Calculated properties

tetragonal Os$_{2}$AgAu$_{2}$Al$_{3}$ in P4/mmm, no. 123
functional: PBEsol
magnetic moment per atom: 0.00 μB per atom

tetragonal UIrGa$_{5}$ in P4/mmm, no. 123
functional: r²SCAN
cell volume per atom: 18.1 A^3/atom
experiment: volume = 17.96 Å³/atom (diffraction)

triclinic HgSbS$_{3}$ in P$\bar{1}$, no. 2
functional: r2SCAN+rVV10
remark: without LO-TO splitting
top zone-centre optical mode: 492 cm-1

kyawthuite (bismuth antimonate)
functional: a calculation of effective masses (r2SCAN on HSE06's structure, without spin-orbit coupling)
average effective mass of holes: 2.17 m₀
conduction-band density of states effective mass: 1.46 m₀
m*$_{e}$ along the lightest axis: 0.45 m₀
electron effective mass in the heaviest direction: 3.40 m₀
interband spacing to the next-higher band at the electron band edge: 0.74 eV
DOS effective mass m$_{d}$* for holes: 3.87 m₀

triclinic Ni$_{3}$CuP$_{8}$ in P$\bar{1}$, no. 2
functional: r²SCAN
magnetic moment per atom: 0.00 μB per atom

orthorhombic Na$_{2}$AgAs in Cmcm, no. 63
functional: r2SCAN+rVV10
heat of formation: -0.45 eV atom⁻¹

rhombohedral Sr$_{6}$GaGe in R$\bar{3}$, no. 148
functional: r²SCAN
heat of formation: -0.26 eV atom⁻¹

hexagonal TiNbGaC in P6$_{3}$mc, no. 186
functional: phonons alone in PBEsol, at 300 K
electron mean free path at 300 K: 11.1 nm